Simulation summary

At the r2SCAN level, Nb2VRh in P42/mmc shows a mean Nb Bader volume of 15.2 Å³, a mean V Bader volume of 12.4 Å³ and a mean Rh Bader volume of 21.3 Å³.

At the r2SCAN level, Th6RuSn2 in P-62m shows a R(450 nm) of 58 %, a R(550 nm) of 61 %, a R(633 nm) of 68 % and a R(650 nm) of 68 %.

According to r2SCAN, Sr2CoRhIn4 in Amm2 has a Js of 0.077 T and a spin polarization at EF of -8 %.

According to r2SCAN, Hf2FeSi2 in P4/mbm has an average QTAIM charge of Hf of 1.43 e, an average QTAIM charge of Fe of -0.27 e and an average QTAIM charge of Si of -1.30 e.

At the r2SCAN level, SrCu2BSe4 in I-42m shows an interband ε2 at 3 eV of 3.1 and an interband ε2 at 5 eV of 5.9.

According to r2SCAN+U, Mg2TaVO6 in P21/m has an electron effective mass m* of 2.20 m_e.

At the HSE06 level, TaNb2Se4 in C2/m shows a magnitude of the largest Ta magnetic moment within atomic spheres of 0.72 μB.

According to r2SCAN, Au2SbTe in R3m has a CIE L* of 90, a CIE 1976 a* coordinate of -1, a b* of 2 and a CIELAB chroma C* of 3.

According to r2SCAN, Hf3Cu4Sn4 in I-42m has a C_abs/V of a small sphere in water (400–700 nm) of 12 μm²/μm³ and a C_abs/V of a small sphere in water (700–1350 nm) of 2.6 μm²/μm³.

According to r2SCAN, Sc3GeTe2 in C2/c has an elastic constant C44 of 57.9 GPa, an elastic constant C55 of 55.9 GPa, an elastic constant C66 of 43.8 GPa, an elastic constant C15 of -10.1 GPa, an elastic constant C25 of 15.9 GPa and an elastic constant C35 of 1.3 GPa.

At the r2SCAN+U level, Sr2MnTaO6 in I4/mmm shows a size of the Mn NMR quadrupolar coupling CQ of 35.1 MHz, a highest nuclear quadrupole resonance frequency of manganese of 10.5 MHz, an electric field gradient Vzz at Ta of -14.2 ×10²¹ V/m², a Ta-site field-gradient asymmetry parameter of 0.00, a size of the Ta NMR quadrupolar coupling CQ of 1089 MHz and a highest nuclear quadrupole resonance frequency of tantalum of 233 MHz.

At the r2SCAN level, La3NiPt3 in Imm2 shows a density of states at the Fermi energy of 0.74 per eV per atom.

At the r2SCAN+rVV10 level, C3H12B5NO10 in P-1 shows a volume of 8.6 Å3/atom. As measured, it has a volume of 9.06 Å³/atom (120 K, diffraction).

According to r2SCAN+U+rVV10 shifted to the HSE06 gap, KSrCoCl5 in C2/c has a zero-frequency electronic refractive index of 1.61, a high-frequency dielectric constant ε∞ of 2.60, a refractive index at 589 nm of 1.63, a birefringence in the long-wavelength limit of 0.016, a birefringence (λ = 589 nm) of 0.017 and a constringence of 43.

At the r2SCAN+U level, CoRuO4 in I41md shows a NN Co–O separation of 1.89 angstrom and a NN Ru–O separation of 1.90 angstrom.

According to r2SCAN, Rb5Nb3OF18 in I4cm has an average QTAIM charge of Rb of 0.93 e, an average QTAIM charge of Nb of 3.11 e, an average QTAIM charge of O of -1.12 e and an average QTAIM charge of F of -0.72 e.

According to r2SCAN+U, Cu2ScCrO4 in P-3m1 has a band gap pressure coefficient of 18.6 meV/GPa, a calculated change in band gap per unit volumetric strain of -2.84 eV, a log-log slope of magnetic moment versus volume of 0.33 and a modulus of hydrostatic compression of 153 GPa.

According to r2SCAN, AgAuZnAl in F-43m has a bare plasma frequency ωpl of 8.42 eV, a square root of the mean-square Fermi velocity of 15.4 ×10⁵ m/s and a ρλ of 10.7 ×10⁻¹⁶ Ω m².

At the r2SCAN level, NiZr2S4 in Fd-3m shows a density of states at the Fermi energy of 0.22 per eV per atom.

At the r2SCAN+U level, CuMn2Ti3(PO4)6 in P1 shows a bulk modulus of 127 GPa.

At the r2SCAN level, V5Rh4Pt in P4/mmm shows a bare plasma frequency ωpl of 5.35 eV, a square root of the mean-square Fermi velocity of 4.06 ×10⁵ m/s, a ρλ of 7.59 ×10⁻¹⁶ Ω m², a lowest plasma frequency ωp of 4.76 eV, a maximum plasma energy ħω_p of 5.62 eV and a resistivity scaling figure of merit ρλ for the best axis of 6.64 ×10⁻¹⁶ Ω m².

At the r2SCAN level, hcp In shows a density of states at the Fermi energy of 0.44 per eV per atom.

At the r2SCAN level, SrMg4Cu2 in P42/mnm shows an average QTAIM charge of Sr of 1.32 e, an average QTAIM charge of Mg of 1.12 e and an average QTAIM charge of Cu of -2.90 e.

At the r2SCAN+U level, Ni2Mn3Fe(PO4)6 in P1 shows a mean Ni Bader volume of 10.2 Å³, a mean Mn Bader volume of 6.9 Å³, a mean Fe Bader volume of 7.4 Å³, a mean P Bader volume of 2.8 Å³ and a mean O Bader volume of 14.5 Å³.